Simulation summary

[PBE] W3MoGeSi7 (Amm2), neutral Mo-on-W antisite (next to 10 Si), 24-atom cell, from the pure elements: formation enthalpy = -0.48 eV
[LAK] orthorhombic LaAlO3 (Imma): formation energy from the elements = -3.67 eV/atom; vs measured: La2Al2O6 (R-3c): formation enthalpy -3588 kJ/mol (298 K)
[SevenNet-l3i5 (machine-learned potential)] PtGe2 (Pnnm), (110) surface, 12.7 Å film: surface energy = 0.65 J m⁻²
[LDA] B1 HfN: D(E) averaged from about 0.4 eV below to about 0.4 eV above E_F = 0.294 states/eV per atom
[PBE] orthorhombic NiPdGe2(100) (Pmn21), 8.8 Å thick film: surface energy = 1.21 J m⁻²
[r2SCAN] CdO (F-43m), (110) surface, 10.8 Å film: VBM depth below vacuum = 5.92 eV
[PBE] HfGeO4 (Cmmm): volume = 11.3 Å^3/atom; vs measured: HfGeO4 (I41/a): volume 10.34 Å³/atom (diffraction)
[HSE06] monoclinic ZnCdSe2O6 (P21/c) (remark: doubtful: it includes the strain energy of another functional's geometry): mixing energy relative to CdSeO3 and ZnSeO3 in the Pnma structure = 2.680 meV/atom
[PBE] γ-P3N5 (Imm2): calculated max. energy gap near E_F = 2.590 eV, calculated E_gap (HOMO-LUMO) = 2.590 eV; vs measured: P3N5 (amorphous): optical gap 5.1 eV (film, approximate value)
[rSCAN] body-centered tetragonal Sn(101) (I4/mmm), 11.0 Å thick film (remark: doubtful): D(E) averaged from about 0.2 eV below to about 0.2 eV above E_F = 0.596 states/eV per atom
[GFN1-xTB (tight binding)] cubic Si3C5 (P-43m): shear modulus (VRH average) = 172.0 GPa, polycrystalline Young's modulus (Hill) = 420.4 GPa, mixing energy relative to Si and C in the Fd-3m structure = 367.8 meV/atom, Hill-averaged Poisson ratio = 0.222, Vickers hardness (empirical model) = 25.97 GPa, polycrystalline longitudinal elastic wave velocity v_l = 12.46 km s⁻¹
[PET-OMat-S (machine-learned potential)] trigonal AuAg2(10-11) (P-3m1), 12.0 Å thick film: surface energy = 0.68 J m⁻²
[SevenNet-l3i5 (machine-learned potential)] orthorhombic Na3ZrF8 (Cmcm), neutral F vacancy (next to 1 Na and 1 Zr), 24-site supercell, all Δμ = 0 relative to the elemental phases: formation enthalpy = 1.55 eV
[PBE+D3] orthorhombic ordered Ge0.25Si0.75O2 (Immm), substitutional Ag on the Si site (site 1 of 2), 1/9 substitution (remark: doubtful): M_tot per cell = 0.333 μ_B, highest spin moment of any atom = 0.124 μ_B
[PBEsol] hexagonal Hg (P63/mmc) (remark: doubtful): a-axis lattice constant = 3.195 Å, average nearest-neighbor distance = 3.195 Å, shortest interatomic distance d_min = 3.195 Å
[PBEsol] orthorhombic ordered Ta0.5Nb0.5B (Amm2), substitutional Cl on the B site (site 1 of 2), dopant: Cl, 12.5%: D(E) averaged from about 0.4 eV below to about 0.4 eV above E_F = 0.389 states/eV per atom